PET-OMat-S (machine-learned potential) gives Hf2S in P-3m1 a volume per atom of 19.4 Å^3/atom.
GGA-PBEsol gives Ba₂IrZnO₆ in Fm3̄m (at p = 12 GPa) (remark: not the ground state) a volume per atom of 12.1 Å^3/atom.
r²SCAN predicts that MgAl$_2$O$_4$ in Imma, #74 has a volume per atom of 9.3 Å^3/atom. Measurements on MgAl2O4 (Fd-3m) find a volume of 9.87 Å³/atom (diffraction).
DFT-LDA gives HfZrO$_4$ in P$\bar{4}$m2, #115 (at 5 GPa) a volume per atom of 10.5 Å^3/atom.
r²SCAN gives Sc$_2$GaAlN$_4$ in P2/m, #10 (uniaxial strain ∥ [100]: -1%) a volume per atom of 10.1 Å^3/atom.
SevenNet-0 (machine-learned potential) predicts that H$_4$ZnO$_2$Br$_2$ in C2/m, #12 has a volume per atom of 15.8 Å^3/atom. In experiments on H4ZnO2Br2 (Immm), the volume is 15.95 Å³/atom (diffraction).
r²SCAN predicts that Rh$_4$Co in C2/m, #12 (remark: doubtful) has a volume per atom of 13.3 Å^3/atom.
PET-OMAD-S+D3(BJ) (machine-learned potential) predicts that RbInPH in P6$_3$mc, #186 has a volume per atom of 22.9 Å^3/atom.
GGA-PBEsol gives Rh$_2$Sb in Fm$\bar{3}$m, #225 a volume per atom of 17.7 Å^3/atom. As measured, Rh2Sb (Pnma) has a volume of 15.89 Å³/atom (diffraction).
rev-vdW-DF2 gives Pb$_5$SnTe$_6$ in C2/m, #12 a volume per atom of 35.4 Å^3/atom.
optB88-vdW predicts that Zr$_2$CdN in Cmcm, #63 has a volume per atom of 17.2 Å^3/atom.
r²SCAN gives MgZn$_3$O$_4$ in P$\bar{4}$m2, #115 (+1% biaxial strain parallel to (001)) a volume per atom of 11.9 Å^3/atom.
optB88-vdW gives Zr3Te2Se in R32 a volume per atom of 23.5 Å^3/atom.
PET-OMAD-S (machine-learned potential) gives TiAgInSn in Pmmm, #47 a volume per atom of 19.0 Å^3/atom.
r²SCAN gives YInSc$_2$Te$_2$ in P4mm, #99 a volume per atom of 26.5 Å^3/atom.
BLYP predicts that Sc$_2$RuCd$_2$ in I4/mmm, #139 (remark: doubtful: it relaxed to a cell whose proportions differ from the given one's by over 8%) has a volume per atom of 21.4 Å^3/atom.